KNaTiO3 [C2/c] (at 300 K) was studied in r2SCAN meta-GGA, where its lattice thermal conductivity (a) equals 3.2 W/(m K), its lattice thermal conductivity (b) equals 3.0 W/(m K) and its lattice thermal conductivity (c) equals 6.1 W/(m K).
CaV(CO3)2 [R-3] was studied in r2SCAN+U (remark: without LO-TO splitting), where its highest zone-center phonon equals 1447 cm⁻¹.
Within r2SCAN meta-GGA, CuMnCrS4 [Imma] is found to have a magnetic moment of 0.86 μB per atom.
Within r2SCAN+rVV10, tetragonal TlSe is found to have a volume of 28.3 Å³ per atom. In the lab, it shows a volume of 28.02 Å³/atom (diffraction).